r2SCAN meta-GGA run on TiMo2TaSi4 (Pmm2) finished: mean atomic volume = 15 A^3/atom
DFT (PBEsol) run on ScPdAg4 (F-43m) finished: mean atomic volume = 18 A^3/atom
SG4 run on Pd3Sn4 (C2/m) finished: mean atomic volume = 20 A^3/atom
MACE-MPA-0 (machine-learned potential) run on ordered In0.5Al0.5Sb0.25As0.75 (P-4m2), uniaxially strained by -0.75% along [001] finished: mean atomic volume = 28 A^3/atom
DFT (PBEsol) run on Sc3CuAl3Ge2 (P-62m) finished: mean atomic volume = 17 A^3/atom
r2SCAN meta-GGA run on NbAu2 (P6/mmm), external pressure of 12 GPa finished: mean atomic volume = 16 A^3/atom [experiment: NbAu2 (P6/mmm) at ambient pressure: volume 16.89 Å³/atom (diffraction)]
r2SCAN+SOC run on WTi (P4_2/mmc) finished: mean atomic volume = 16 A^3/atom
DFT-LDA run on kawazulite (Bi2Te2Se), uniaxially strained by +3% along [1-100] finished: mean atomic volume = 31 A^3/atom
r2SCAN meta-GGA run on TaRe2MoP4 (P3m1) finished: mean atomic volume = 15 A^3/atom
DFT-LDA run on LaAg2Si2 (I4/mmm) finished: mean atomic volume = 19 A^3/atom [experiment: volume 19.63 Å³/atom (diffraction)]
r2SCAN-L run on hcp Fe (P63/mmc) finished: mean atomic volume = 10 A^3/atom [experiment: Fe (Im-3m): volume 11.84 Å³/atom (diffraction)]
HSE06 hybrid DFT run on HgAlSeI (P3m1) finished: mean atomic volume = 35 A^3/atom
MACE-MPA-0 (machine-learned potential) run on Lu3CuO6 (P-1), uniaxially strained by +1% along [100] finished: mean atomic volume = 12 A^3/atom
DFT (PBEsol) run on ordered In0.5Ga0.5P0.25As0.75 (P3m1) finished: mean atomic volume = 25 A^3/atom
DFT (PBEsol) run on Ba2AgCu (R3m), -2% equibiaxial strain in (11-20) finished: mean atomic volume = 36 A^3/atom
PET-OMAD-S (machine-learned potential) run on AlIn3N4 (P-43m) finished: mean atomic volume = 14 A^3/atom